Computed values

[GGA-PBEsol] MgCl2, sheet: electron affinity χ = 2.99 eV
[PBE+D3] Cs2RbI3 (space group I4/mmm), (110) surface plane, film thickness 11.3 Å: electron affinity χ = 1.42 eV
[GGA-PBE] ordered Mg0.5Zn0.5O (space group P3m1), (11-20) surface plane, film thickness 6.5 Å: electron affinity χ = 3.13 eV
[GGA-PBEsol] ordered In0.4Ga0.2Al0.4P (space group R3m), (11-20) surface plane, film thickness 4.0 Å: electron affinity χ = 3.77 eV
[GGA-PBE] Al2CS (space group R3m), (11-20) surface plane, film thickness 6.8 Å: electron affinity χ = 3.92 eV
[GGA-PBEsol] ordered Ga0.2Al0.8As (space group Cm), (010) surface plane, film thickness 4.0 Å: electron affinity χ = 3.80 eV
[HSE06@PBE] In2GaAs3, (11-20) surface slab, approx. thickness: 11 Å, orientation: {110} (parent cubic basis), substitution: N for outermost As: electron affinity χ = 4.80 eV
[HSE] α-cristobalite-like CO2 (space group P41212), (001) surface, 5.6 Å film: electron affinity χ = 2.97 eV
[r2SCAN+D3(BJ)] P2Se3 (space group P2_1/c), isolated sheet, 1L nanosheet: electron affinity χ = 3.59 eV
[HSE] SnSSe (space group P3m1), sheet, 2 layers (remark: doubtful): electron affinity χ = 5.38 eV
[DFT-LDA] ordered MoS1.5Se0.5 (space group P2_1/m), isolated sheet, 2 layers thick: electron affinity χ = 4.24 eV
[DFT-LDA] WSeS (space group C2/m), sheet, 4 layers: electron affinity χ = 4.15 eV
[GGA-PBE] ordered In0.5Ga0.5N, (11-20) surface slab, ~8 Å thick, indexed on the ordered crystal's axes: electron affinity χ = 4.60 eV
[DFT-LDA] ordered Ga0.5Al0.5N, (11-20) surface slab, thickness: approx. 8 Å: electron affinity χ = 3.76 eV
[vdW-DF-C09] InSbSeTe2 (space group R3m), isolated sheet, 2 layers thick (remark: doubtful): electron affinity χ = 4.23 eV
[GGA-PBEsol] Sr3P4 (space group Fdd2), (010) surface plane, film thickness 12.9 Å: electron affinity χ = 2.40 eV
[HSE06@PBE] orthorhombic GeS (space group Pnma), sheet, 2 layers: electron affinity χ = 3.18 eV; vs experimental value: GeS (Pnma): electron affinity = 4.11 eV (photoemission ionisation energy minus band gap)
[HSEsol] In2GaAsP2 (space group Cc), (010) surface plane, film thickness 6.2 Å: electron affinity χ = 4.61 eV
[GGA-PBE] MoS2, Mo_{S} (q = 0) center in a sheet, 36-atom supercell (remark: doubtful): electron affinity χ = 4.44 eV
[GGA-PBEsol] wurtzite MgTe, (10-10) surface plane, film thickness 15.8 Å: electron affinity χ = 3.48 eV
[HSE06@PBE] Al3P2As (space group Imm2), (100) surface plane, film thickness 5.8 Å: electron affinity χ = 4.94 eV
[HSE] NaLiCl2 (space group P4/mmm), (110) surface, 8.1 Å film: electron affinity χ = 1.16 eV
[PBE0@PBE] ordered Sn0.5Si0.5O2 (space group Cmmm), (010) surface plane, film thickness 6.5 Å: electron affinity χ = 5.35 eV
[PBE+D3(BJ)] ordered InTe0.5Se0.5 (space group Cm), isolated sheet, 1L nanosheet (remark: doubtful): electron affinity χ = 4.14 eV